* InGa3N4 in Pm: PBEsol0 computed E_g 2.6 eV; vs lab value: InGa3N4 (alloy, P63mc): band gap = 2.55 eV (film, 105 nm, 295 K, optical transmission)
* Sn4S5Se3 in Cm, -1.5% biaxial strain in the (100) plane: PBEsol computed E_g 0.3 eV; vs lab value: unstrained SnS1.25Se0.75 (alloy, P-3m1): optical gap = 1.71 eV (300 K, piezoreflectance)
* tetragonal Ni12Fe3Mn in P4/mmm, No. 123, +0.8% biaxial strain in the (001) plane: MEAM (force field) volume 11 Å³/atom
* MoS2, sheet: GLLB-SC computed minimum direct energy gap 2.458 eV
* hexagonal Ti4CP2 in P-62m, No. 189: SevenNet-l3i5 (machine-learned potential) lowest optical-branch frequency at the BZ center (negative for an imaginary mode) 99.42 cm⁻¹
* tetragonal TiBaO2S in P4/mmm, No. 123, on the lattice of PbTiO2S: r²SCAN computed E_g 0.8 eV
* Sc3BBi in Pm-3m: PBEsol density 5.932 g/cm^3, mean nearest-neighbor separation 2.507 Å, cell length a 4.630 Å, ⟨d_NN⟩ (Bi site, 12-fold coordination) 3.274 Å
* beta-Si3N4, started as P63: PW91 computed minimum direct energy gap 4.300 eV; vs lab value: Si3N4 (γ, spinel, Fd-3m): band gap = 5.05 eV
* trigonal ZrHfCN in P3m1, No. 156: PBE volume 12 Å³/atom
* cubic Ba3GeO4 in Pm-3m, No. 221: PBEsol density 5.862 g/cm^3, mean nearest-neighbor separation 2.688 Å, cell length a 5.376 Å, ⟨d_NN⟩ (O site, 6-fold coordination) 2.688 Å
* monoclinic NbTaO5 in P21/m, No. 11, -1.5% biaxial strain in the (001) plane: PBE volume 14 Å³/atom
* trigonal HfGeSi2O8 in P3m1, No. 156: PET-OMat-S (machine-learned potential) volume 21 Å³/atom